DFT results

Co3S4 [C2/m] / r2SCAN+rVV10 / magnetization M: 0.00 μB per atom
PdLa2SiO6 [P1] / DFT-r2SCAN / magnetization M: 0.00 μB per atom
CdZnS2 [Pmn21] / DFT-HSE06 / magnetization M: 0.00 μB per atom
GaNi3As3 [P-1] / r2SCAN+rVV10 / magnetization M: 0.00 μB per atom
Ir4Si3 [I-43d] / DFT-r2SCAN / magnetization M: 0.00 μB per atom
V9Co3Ni4B18N18Cl32 [P3m1] / r2SCAN+rVV10 (remark: the magnetic order is undecided) / magnetization M: 0.12 μB per atom
Zn11Sc [Pm-3m] / DFT-r2SCAN / magnetization M: 0.00 μB per atom
Ag4BaO3 [R-3m] / DFT-r2SCAN (remark: the magnetic order is undecided) / magnetization M: 0.02 μB per atom
WZn3O5 [Cmc2_1] / DFT-r2SCAN / magnetization M: 0.00 μB per atom
Al3VZr2 [R-3m] / DFT-r2SCAN / magnetization M: 0.00 μB per atom
TiYO3 [Cc] / r2SCAN+U / magnetization M: 0.00 μB per atom [lab value: TiYO3 (orthorhombic GdFeO3-type perovskite, Pnma): saturation moment per atom 0.16 μB (single crystal, magnetometry)]
TiGa2MgO6 [P-1] / DFT-r2SCAN / magnetization M: 0.00 μB per atom
ScNbSe4 [P2] / r2SCAN+rVV10 / magnetization M: 0.00 μB per atom
MnAl12 [Im-3] / DFT-r2SCAN / magnetization M: 0.00 μB per atom
Zn2Ir2Mn4C [P4/mmm] / DFT-r2SCAN / magnetization M: 1.50 μB per atom
SnLa2BaTe2 [C2/c] / DFT-r2SCAN / magnetization M: 0.00 μB per atom
Mg4Ni2RuO8 [Pmmn] / r2SCAN+U (remark: the magnetic order is undecided) / magnetization M: 0.13 μB per atom
Ga4O3 [Pbca] / DFT-r2SCAN / magnetization M: 0.00 μB per atom
AsTeO4Br [Pnma] / r2SCAN+rVV10 / magnetization M: 0.00 μB per atom
NiBi2O5 [C2/c] / r2SCAN+U+rVV10 / magnetization M: 0.00 μB per atom
Si3As2 [P63/mmc] / DFT-r2SCAN / magnetization M: 0.00 μB per atom
NiCo6Ge [Fm-3m] / DFT-r2SCAN / magnetization M: 1.38 μB per atom
Mn2TiK3Sb3Te [Cm] / r2SCAN+rVV10 / magnetization M: 0.00 μB per atom
GaLiO2 [I-42d] / r2SCAN+rVV10 / magnetization M: 0.00 μB per atom
Mo3C2P [P-6m2] / DFT-r2SCAN / magnetization M: 0.00 μB per atom
Zr3N4 [P63/m] / DFT-r2SCAN / magnetization M: 0.00 μB per atom
AlSrO2F [Cc] / DFT-r2SCAN / magnetization M: 0.00 μB per atom
HgZn2In4Se9 [P3m1] / r2SCAN+rVV10 / magnetization M: 0.00 μB per atom
Zn3Ti2Si [Cmcm] / DFT-PBEsol / magnetization M: 0.00 μB per atom
Ti3SiO6 [P2_1/m] / r2SCAN+U / magnetization M: 0.00 μB per atom
CrB-type ScSi / DFT-r2SCAN / magnetization M: 0.00 μB per atom
AuAgSe [Cmme] / DFT-r2SCAN / magnetization M: 0.00 μB per atom